Simulation summary

crystal & theory & average volume per atom [Å^3/atom] & measured \\
\hline
rhombohedral LaCrO₃ & r²SCAN+U+rVV10 & 11.7 & volume 11.79 Å³/atom (diffraction) \\